First-principles data

With r2SCAN meta-GGA, we obtain for normal spinel SnMg2O4 a V/N of 11.2 Å³ per atom.
Calculations on ZrHfZn2O6 (Fm-3m, no. 225) with SevenNet-l3i5 (machine-learned potential) yield a V/N of 13.9 Å³ per atom.
Calculations on SnSiO4 (P321, no. 150) with rigid-ion Morse (force field) yield a V/N of 20.2 Å³ per atom.
Calculations on BiHgLi2 (F-43m, no. 216) with AM05 yield a V/N of 22.0 Å³ per atom.
With DFT-LDA, we obtain for Te (P3121, no. 152) a V/N of 31.3 Å³ per atom. When it is measured, the volume is 33.99 Å³/atom (diffraction).
Calculations on La2Ag4CaCd (P4/mmm) with GGA-PBEsol yield a V/N of 23.7 Å³ per atom.
With Stillinger-Weber (force field), we obtain for Zn2SeTe (Cm, no. 8) a V/N of 25.6 Å³ per atom.
Calculations on SnPbSSe (R3m, no. 160) (biaxially strained by -0.8% in the (0001) plane) with GGA-PBEsol yield a V/N of 25.8 Å³ per atom.
With PET-MAD-S 1.6 (machine-learned potential), we obtain for SnSi3C2Ge2 (Cmm2, no. 35) (remark: doubtful: it relaxed to a cell whose proportions differ from the given one's by over 8%) a V/N of 16.3 Å³ per atom.
With r2SCAN meta-GGA, we obtain for wurtzite BAs (P63mc) a V/N of 13.7 Å³ per atom. As measured, BAs (F-43m) has a volume of 13.63 Å³/atom (diffraction).
Calculations on SbAlPAs (P3m1) with DFT-LDA yield a V/N of 26.2 Å³ per atom.
With GGA-PBE, we obtain for 19H-SiC (biaxially strained by +1.5% in the (0001) plane) a V/N of 10.8 Å³ per atom. In experiments on unstrained SiC (P3m1), the volume is 10.34 Å³/atom (diffraction).
With r2SCAN meta-GGA, we obtain for RbAu4In2 (I4/mcm) (+1.6% uniaxial strain along [001]) a V/N of 23.8 Å³ per atom. Experimentally, unstrained RbAu4In2 (I4/mcm) has a volume of 23.06 Å³/atom (293 K, diffraction).
With r2SCAN+D3(BJ)+SOC, we obtain for Hf2SSe3 (P3m1, no. 156) a V/N of 24.5 Å³ per atom.
Calculations on CuAu-ordered GaInSb2 (P-4m2, no. 115) (uniaxial [110] strain of +1%) with GGA-PBEsol yield a V/N of 31.7 Å³ per atom.
Calculations on GeSi2O6 (C222, no. 21) (biaxially strained by +0.75% in the (001) plane) with rigid-ion Morse (force field) yield a V/N of 15.0 Å³ per atom.